With PET-OMat-S (machine-learned potential), we obtain for C36 NbCo2 (external pressure of 20 GPa) an average volume per atom of 11.7 Å³/atom. In experiments on NbCo2 (Fd-3m) at ambient pressure, the volume is 12.95 Å³/atom (diffraction).

Calculations on PbCdSn2S4 (C2/m) (-2.25% biaxial strain in the (100) plane) with DFT (LDA) yield a strain energy per atom of 6.391 meV per atom and an average in-plane stress (σ_xx + σ_yy)/2 (tensile > 0) of -2.026 GPa.

Calculations on ordered Sn0.5Si0.5O2 (Cmmm) with r²SCAN+D3(BJ) yield a ΔE_f of -2.29 eV per atom.

With SevenNet-l3i5 (machine-learned potential), we obtain for In5AlN6 (Cm) (at 10 GPa) an average volume per atom of 14.1 Å³/atom.

With WC, we obtain for Ba1 F2 Hf1 O2 (R3m) a calculated minimum direct band gap of 4.658 eV.

With LAK, we obtain for ordered Hf0.5Zr0.5N (P4/mmm) a density of states N(E) averaged over approximately E_F ± 0.2 eV of 0.310 states/eV per atom and an average v_F of 10.11 10⁵ m/s.

Calculations on rhombohedral Sb ((0001) in-plane biaxial strain of -1%) with DFT (PBE) (remark: doubtful) yield a density of states N(E) averaged over approximately E_F ± 0.2 eV of 0.083 states/eV per atom.

Calculations on Mo5 N8 Nb3 (Cm) (+1.6% [100] uniaxial strain, lateral dimensions fixed) with DFT (PBE) (remark: doubtful: the differences between the cells may be largely numerical noise or rounding) yield a density of states N(E) averaged over approximately E_F ± 0.4 eV of 0.452 states/eV per atom.

With DFT (PBE), we obtain for Cu1 N2 Zr1 (R-3m) a density of states N(E) averaged over approximately E_F ± 0.2 eV of 0.788 states/eV per atom, an average v_F of 2.780 10⁵ m/s, a degree of spin polarisation around E_F of -38.89 % and a maximum local spin moment of 0.305 μ_B.

Calculations on rutile-type RuO2 with MACE-MPA-0 (machine-learned potential) yield an energy relative to the Pa-3 phase of -113.5 meV per atom.

Calculations on Al with DFT (LDA) yield a bulk modulus B_0 of 84 GPa. Experiment gives it a bulk modulus of 75 GPa (293 K).

With DFT (PBE), we obtain for LaTiGe3 (P63/mmc) a theoretical density of 6.514 g/cm^3, an average nearest-neighbour interatomic distance of 2.719 Å, a length of lattice vector a of 6.342 Å, a c of 5.924 Å and a mean distance d_avg of the 6 nearest atoms from the Ti site of 2.622 Å. Measurements on it find a = 6.3, c = 5.915 Å (powder X-ray diffraction).